DFT results

the nickel aluminum phosphide NiAlP (space group F-43m) was studied in r2SCAN, where its a-axis lattice constant equals 5.425 Å, its calculated density equals 4.853 g/cm3 and its ⟨dNN⟩ equals 2.349 Å.
Within r2SCAN, ordered AlAs0.75Sb0.25 (space group Pmm2) (at 1.5 GPa) is found to have an a-axis lattice constant of 4.074 Å, a lattice constant b of 8.159 Å, a unit-cell parameter c of 5.756 Å, a calculated density of 3.944 g/cm3, a ⟨dNN⟩ of 2.470 Å and a distance from antimony to the closest atom in its first coordination shell of 2.601 Å.
CuAl2Se3I (space group Cm) (at 4 GPa) was studied in r2SCAN, where its a-axis lattice constant equals 12.81 Å, its lattice constant b equals 3.820 Å, its unit-cell parameter c equals 6.812 Å, its calculated density equals 4.862 g/cm3, its ⟨dNN⟩ equals 2.385 Å and its distance from aluminum to the closest atom in its first coordination shell equals 2.356 Å.
the Pt-Au compound PtAu3 (space group C2/m) (-2.4% biaxial strain in the (001) plane) was studied in r2SCAN, where its a-axis lattice constant equals 9.277 Å, its lattice constant b equals 2.869 Å, its unit-cell parameter c equals 5.108 Å, its calculated density equals 19.45 g/cm3, its ⟨dNN⟩ equals 2.815 Å and its distance from platinum to the closest atom in its first coordination shell equals 2.825 Å.
Within r2SCAN, the Pt-Pd-Al compound Pt2PdAl (space group Fmmm) is found to have an a-axis lattice constant of 7.652 Å, a lattice constant b of 7.703 Å, a unit-cell parameter c of 7.960 Å, a calculated density of 14.82 g/cm3 and a ⟨dNN⟩ of 2.574 Å.
Within r2SCAN, the Ta-V-W-Cr compound Ta2V2WCr (space group P4mm) is found to have an a-axis lattice constant of 3.090 Å, a unit-cell parameter c of 9.409 Å, a calculated density of 12.93 g/cm3 and a ⟨dNN⟩ of 2.633 Å.
the Rh-Zn-Ga compound Rh3ZnGa2 (space group P4/mmm) was studied in r2SCAN, where its a-axis lattice constant equals 2.994 Å, its unit-cell parameter c equals 8.971 Å, its calculated density equals 10.60 g/cm3, its ⟨dNN⟩ equals 2.570 Å and its average distance from Zn to its 8 nearest neighbors equals 2.616 Å.
HfS3 (space group P21/m) (+2% uniaxial strain along [100]) was studied in HSE06+D3, where its a-axis lattice constant equals 5.181 Å, its lattice constant b equals 3.569 Å, its unit-cell parameter c equals 9.097 Å, its calculated density equals 5.463 g/cm3, its ⟨dNN⟩ equals 2.310 Å and its distance from sulfur to the closest atom in its first coordination shell equals 2.057 Å. In the lab, HfS3 (monoclinic ZrSe3-type, P21/m) shows a = 5.114, b = 3.608, c = 8.974 Å (powder XRD, on the paper's own axes). In the lab, unstrained HfS3 (P21/m) shows a density of 5.7 g/cm³.
InGaN2 (space group R3m) (-1% biaxial strain in the (0001) plane) was studied in r2SCAN, where its a-axis lattice constant equals 3.326 Å, its unit-cell parameter c equals 16.68 Å, its calculated density equals 6.628 g/cm3, its ⟨dNN⟩ equals 1.990 Å, its distance from gallium to the closest atom in its first coordination shell equals 1.920 Å and its longest Ga bond length in the first coordination shell equals 2.016 Å.
Within r2SCAN, the tantalum niobium germanide TaNbGe (space group Fmmm) (+1% uniaxial strain along [001]) is found to have an a-axis lattice constant of 5.255 Å, a lattice constant b of 8.739 Å, a unit-cell parameter c of 8.861 Å, a calculated density of 11.31 g/cm3, a ⟨dNN⟩ of 2.662 Å and a distance from tantalum to the closest atom in its first coordination shell of 2.671 Å.
the Ti-Ru-Al compound Ti2Ru3Al (space group P4/mmm) (+3.6% biaxial strain in the (001) plane) was studied in r2SCAN, where its a-axis lattice constant equals 3.157 Å, its unit-cell parameter c equals 8.885 Å, its calculated density equals 7.987 g/cm3, its ⟨dNN⟩ equals 2.670 Å, its distance from aluminum to the closest atom in its first coordination shell equals 2.668 Å and its longest Al bond length in the first coordination shell equals 2.668 Å.
Within r2SCAN, IrPt7 (space group Fm-3m) is found to have an a-axis lattice constant of 7.856 Å, a calculated density of 21.34 g/cm3 and a ⟨dNN⟩ of 2.778 Å.
Within r2SCAN, MgZn2O3 (space group P-3m1) is found to have an a-axis lattice constant of 3.008 Å, a unit-cell parameter c of 7.350 Å, a calculated density of 5.853 g/cm3 and a ⟨dNN⟩ of 2.117 Å.
GeGa2O4 (space group Ama2) was studied in r2SCAN, where its a-axis lattice constant equals 8.285 Å, its lattice constant b equals 9.780 Å, its unit-cell parameter c equals 5.077 Å, its calculated density equals 4.457 g/cm3, its ⟨dNN⟩ equals 1.835 Å and its average distance from Ga to its 4 nearest neighbors equals 1.845 Å.
HgCdSSe (space group P63mc) was studied in HSE06, where its a-axis lattice constant equals 4.268 Å, its unit-cell parameter c equals 13.92 Å, its calculated density equals 6.415 g/cm3 and its ⟨dNN⟩ equals 2.582 Å.
V2SiO5 (space group I41/amd) (-4.5% uniaxial strain along [001]) was studied in r2SCAN, where its a-axis lattice constant equals 5.425 Å, its unit-cell parameter c equals 11.86 Å, its calculated density equals 3.996 g/cm3, its ⟨dNN⟩ equals 1.764 Å, its distance from oxygen to the closest atom in its first coordination shell equals 1.621 Å and its longest O bond length in the first coordination shell equals 2.009 Å.
Within r2SCAN, Ge3Si (space group P-4m2) is found to have an a-axis lattice constant of 3.968 Å, a unit-cell parameter c of 5.602 Å, a calculated density of 4.630 g/cm3, a ⟨dNN⟩ of 2.419 Å, a distance from germanium to the closest atom in its first coordination shell of 2.410 Å and a longest Ge bond length in the first coordination shell of 2.448 Å.
Within r2SCAN+D3(BJ), Sn2GeS2Se4 (space group P3m1) is found to have an a-axis lattice constant of 3.696 Å, a unit-cell parameter c of 18.28 Å, a calculated density of 5.298 g/cm3 and a ⟨dNN⟩ of 2.607 Å.
Within r2SCAN, Ta8MnMo (space group P-1) (at 7.5 GPa) is found to have an a-axis lattice constant of 5.354 Å, a lattice constant b of 5.359 Å, a unit-cell parameter c of 6.292 Å, a calculated density of 16.10 g/cm3, a ⟨dNN⟩ of 2.690 Å and a distance from manganese to the closest atom in its first coordination shell of 2.687 Å.
2H-GaAs (-1.5% biaxial strain in the (11-20) plane) was studied in r2SCAN, where its a-axis lattice constant equals 3.957 Å, its unit-cell parameter c equals 6.490 Å, its calculated density equals 5.394 g/cm3, its ⟨dNN⟩ equals 2.428 Å, its distance from arsenic to the closest atom in its first coordination shell equals 2.428 Å and its longest As bond length in the first coordination shell equals 2.442 Å. Experiment gives unstrained GaAs (F-43m) a density of 5.31 g/cm³ (crystalline). Experiment gives unstrained GaAs (P63mc) a = 3.989, c = 6.564 Å (powder).
the Al-Ti compound AlTi5 (space group P-6m2) (at 10 GPa) was studied in r2SCAN, where its a-axis lattice constant equals 2.851 Å, its unit-cell parameter c equals 13.53 Å, its calculated density equals 4.646 g/cm3, its ⟨dNN⟩ equals 2.784 Å and its mean Al-site bond distance (CN = 12) equals 2.818 Å.
the Ca-Mg-Ag-Zn compound CaMgAg2Zn (space group F222) was studied in r2SCAN, where its a-axis lattice constant equals 5.856 Å, its lattice constant b equals 5.892 Å, its calculated density equals 5.334 g/cm3, its ⟨dNN⟩ equals 2.821 Å and its average distance from Ag to its 5 nearest neighbors equals 2.720 Å.
Within r2SCAN, Mn3VGe2C2 (space group P3m1) is found to have an a-axis lattice constant of 2.980 Å, a unit-cell parameter c of 11.78 Å, a calculated density of 7.058 g/cm3 and a ⟨dNN⟩ of 2.145 Å.
L12 InPt3 was studied in r2SCAN, where its a-axis lattice constant equals 4.014 Å, its calculated density equals 17.97 g/cm3, its ⟨dNN⟩ equals 2.838 Å and its minimum Pt–neighbor distance d_min equals 2.838 Å. In the lab, InPt3 (Pm-3m) shows a = 3.992 Å (L1_2) and a density of 18.33 g/cm³ (yixunite, given as specific gravity).
Mg6AuGa (space group I4/mmm) was studied in r2SCAN, where its a-axis lattice constant equals 4.893 Å, its unit-cell parameter c equals 13.36 Å, its calculated density equals 4.283 g/cm3 and its ⟨dNN⟩ equals 2.909 Å.
Cu2AgPS4 (space group Pmn21) (-1.6% biaxial strain in the (001) plane) was studied in r2SCAN, where its a-axis lattice constant equals 7.511 Å, its lattice constant b equals 6.168 Å, its unit-cell parameter c equals 6.251 Å, its calculated density equals 4.521 g/cm3, its ⟨dNN⟩ equals 2.173 Å and its distance from phosphorus to the closest atom in its first coordination shell equals 2.069 Å. In experiments on Cu2AgPS4 (Pmn21), a = 7.632, b = 6.292, c = 6.176 Å (single crystal, 293 K, single-crystal X-ray diffraction, on the paper's own axes).
PdPt5Ge2Si (space group Amm2) was studied in PBEsol, where its a-axis lattice constant equals 3.561 Å, its lattice constant b equals 11.39 Å, its unit-cell parameter c equals 6.576 Å, its calculated density equals 15.62 g/cm3 and its ⟨dNN⟩ equals 2.485 Å.
Zn2MgS2Te (space group Imm2) was studied in r2SCAN, where its a-axis lattice constant equals 4.032 Å, its lattice constant b equals 4.083 Å, its unit-cell parameter c equals 17.14 Å, its calculated density equals 4.082 g/cm3, its ⟨dNN⟩ equals 2.429 Å and its distance from sulfur to the closest atom in its first coordination shell equals 2.378 Å.
the W-Co compound WCo2 (space group Immm) was studied in PBEsol, where its a-axis lattice constant equals 2.607 Å, its lattice constant b equals 3.536 Å, its unit-cell parameter c equals 7.713 Å, its calculated density equals 14.09 g/cm3 and its ⟨dNN⟩ equals 2.518 Å.
Within r2SCAN, the Cu-Al compound Cu8Al (space group I4/mmm) is found to have an a-axis lattice constant of 7.642 Å, a unit-cell parameter c of 3.613 Å, a calculated density of 8.426 g/cm3 and a ⟨dNN⟩ of 2.534 Å.
YScIn2N4 (space group I4/mmm) (at 16 GPa) was studied in HSE06, where its a-axis lattice constant equals 4.568 Å, its unit-cell parameter c equals 9.100 Å, its calculated density equals 7.337 g/cm3, its ⟨dNN⟩ equals 2.244 Å, its distance from indium to the closest atom in its first coordination shell equals 2.275 Å and its longest In bond length in the first coordination shell equals 2.286 Å.
Within PBEsol, the calcium tantalum oxide CaTa2O6 (space group C2/m) (remark: doubtful) is found to have an a-axis lattice constant of 9.975 Å.